Computed values

LaYAlGa (space group I-4m2) by HSEsol (remark: doubtful: it includes the strain energy of another functional's geometry) => mixing enthalpy with respect to Fm-3m LaYAl2 and Fm-3m LaYGa2 9.082 meV/atom
MnFe4Ni (space group P-1) by DFT-PBEsol (remark: doubtful) => DOS within ~0.4 eV of EF 1.303 states/eV per atom, highest spin magnetic moment among all atomic sites 1.995 μ_B
orthorhombic La2CoO4 (space group Cmce) by DFT-PBEsol (remark: doubtful) => volume 12.9 Å³ per atom [lab value: volume 13.50 Å³/atom (diffraction)]
Mo5W2C7 (space group P-6m2, #187) by r2SCAN+SOC => formation energy per atom -0.21 eV atom⁻¹
Nb2YGdO8 (space group I-4m2, #119) by N12-SX (remark: doubtful: it includes the strain energy of another functional's geometry) => mixing enthalpy with respect to I41/amd GdNbO4 and I41/amd YNbO4 1.062 meV/atom
CuYSi (space group P-6m2, #187), neutral V_Si defect, 36-atom cell by DFT-r2SCAN => DOS within ~0.4 eV of EF 0.536 states/eV per atom
Cd5HgTe6 (space group C2) by DFT-PBEsol => transverse sound velocity vt of the polycrystalline aggregate 1.512 km s⁻¹, Debye temperature from elastic constants 155.9 K
Ni6Ir2Mn (space group P-1, #2) by PET-OMat-S (machine-learned potential) (remark: not the ground state) => B0 144 GPa